At the HSE06 hybrid DFT level, AlGaO3 in P2/m, monoclinic shows a computed band-gap energy of 4.17 eV. Experiment gives AlGaO3 (alloy, R-3c) a band gap of 6.45 eV (film, XPS energy-loss onset).